compound  symmetry  system  method  remark  result  experiment
ordered LiTa₀.₅Nb₀.₅O₃  R3̄, No. 148  under uniaxial strain of +2% in the [112̄0] direction  MACE-MPA-0 (machine-learned potential)  -  strain energy per atom 2.973 meV atom⁻¹; tension-positive uniaxial stress 4.322 GPa  -
ZnCo₂Ge  Fm3̄m, No. 225  -  r2SCAN  -  cell volume per atom 11.4 A^3/atom  -
WNbMo₂  P2/m, No. 10  -  PET-OMAD-S (machine-learned potential)  without LO-TO splitting  ω_max(Γ) 250 cm-1  -
Ta₂NbC₃  C2/c, No. 15  -  PBEsol  -  computed energy band gap 0.00 eV  -
KBiTe2  R-3m  -  MACE-MPA-0 (machine-learned potential)  without LO-TO splitting  ω_max(Γ) 136 cm-1  -
In₂NSb  P3m1, No. 156  -  PET-OMAD-S (machine-learned potential)  doubtful: it relaxed to a cell whose proportions differ from the given one's by over 8%  E_form 0.14 eV atom⁻¹  -
Ga4Al4P7As  P3m1  -0.5% uniaxial strain along [0001]  PET-OMAD-S (machine-learned potential)  -  cell volume per atom 20.5 A^3/atom  -
VCuI2H  P2/m  -  LDA  -  computed energy band gap 0.00 eV  -
Sc₂Ge₂Te₅  P3̄m1, No. 164  (112̄0) in-plane biaxial strain of -0.5%  rev-vdW-DF2  doubtful  electron band mass 0.46 mₑ  -
ordered AlTe₀.₅Se₀.₅  R3m, No. 160  -  optB86b-vdW  -  electron band mass 0.36 mₑ  -
W₄GaSe₈  F4̄3m, No. 216  at the lattice parameters of W₄GaS₈  PBE  -  computed energy band gap 0.00 eV  -
SrSn₂O₃  P4/nmm, No. 129  -  rev-vdW-DF2  -  density 4.828 g/cm^3; nearest-neighbor distance averaged over all atoms 2.264 Å; a 3.968 Å; c lattice constant 16.30 Å; avg. NN distance at the Sr site (4 neighbors) 2.332 Å  -
MoTe2  -  sheet  r2SCAN  -  ionization potential 5.05 eV  -
ordered Hf₀.₂₅Zr₀.₂₅Ti₀.₅Si  Pmmm, No. 47  -  PBEsol  -  a 3.737 Å; b-axis lattice constant 4.435 Å; c lattice constant 7.595 Å; density 6.303 g/cm^3; nearest-neighbor distance averaged over all atoms 2.627 Å  -
spinel cobalt gallate  -  -  MS2  -  net spin moment 0.00 μ_B/atom  -
barium fluoride  Pnma, No. 62  at the lattice parameters of PbF₂  LDA  -  electron band mass 0.66 mₑ  -
rock-salt lanthanum nitride  -  uniaxially strained by +2.4% along [001], zero transverse strain  PBEsol  -  nearest-neighbor distance averaged over all atoms 2.624 Å; minimum first-shell distance around N 2.624 Å; first-shell N bond distance (max.) 2.687 Å  -
ordered In₀.₅Ga₀.₅Se  P3m1, No. 156  under uniaxial strain of +3% in the [112̄0] direction  r2SCAN+rVV10  -  harmonic mean of the directional hole effective masses 0.179 mₑ  -
Ga₂AlSbAs₂  I4̄m2, No. 119  -  r2SCAN  -  harmonic mean of the directional hole effective masses 0.137 mₑ  -
wurtzite aluminum nitride  P6₃mc, No. 186  -  MACE-MPA-0 (machine-learned potential)  without LO-TO splitting  ω_max(Γ) 722 cm-1  AlN (F-43m): highest zone-centre phonon = 646 cm⁻¹ (film, infrared spectroscopic ellipsometry)
In₂SbF  P4/nmm, No. 129  -  SevenNet-l3i5 (machine-learned potential)  without LO-TO splitting  ω_max(Γ) 196 cm-1  -
LuCo₇O₁₂  Immm, No. 71  -  PBE+U  -  a 7.134 Å; b-axis lattice constant 7.136 Å; c lattice constant 7.151 Å  -
ordered W₀.₅Mo₀.₅Se₂  P3̄m1, No. 164  -  PBE+D3(BJ)  -  cell volume per atom 19.8 A^3/atom  -
VMo₄Si₁₀  I4/mmm, No. 139  pressure: 2.5 GPa  PBEsol  -  average DOS within approximately ±0.4 eV of the Fermi level 0.202 states/eV per atom  -
manganese  Im3̄m, No. 229  -  PBEsol  -  density 8.721 g/cm^3; nearest-neighbor distance averaged over all atoms 2.386 Å; a 2.755 Å; avg. NN distance at the Mn site (8 neighbors) 2.386 Å  Mn (cubic): density = 7.47 g/cm³ (293 K)
Bi₂TaS₃  P3̄m1, No. 164  pressure: 1 GPa  r2SCAN  doubtful  N(EF) 0.595 states/eV per atom  -
gold  I4/mmm, No. 139  -  PET-OMat-S (machine-learned potential)  -  cell volume per atom 18.0 A^3/atom  Au (Fm-3m): volume = 16.96 Å³/atom (diffraction)
MnCoF₄  Cmm2, No. 35  under uniaxial strain of +0.8% in the [010] direction  PBE  -  first-shell Mn bond distance (max.) 2.154 Å; average Poisson strain -0.151 %  -
ε-triiron nitride  -  -  SevenNet-0 (machine-learned potential)  -  cell volume per atom 10.1 A^3/atom  volume = 10.58 Å³/atom (diffraction)
Cs3RbCl4  Cmmm  +2% uniaxial strain along [010], other dimensions held  PBE  -  strain energy per atom 0.800 meV atom⁻¹; tension-positive uniaxial stress 0.662 GPa  -
Gd5NiBi3  P63/mcm  -  PBE+U  -  net spin moment 4.25 μ_B/atom  -
BaCa2Bi2  P-3m1  -  PET-OMat-S (machine-learned potential)  -  bulk modulus 26 GPa  -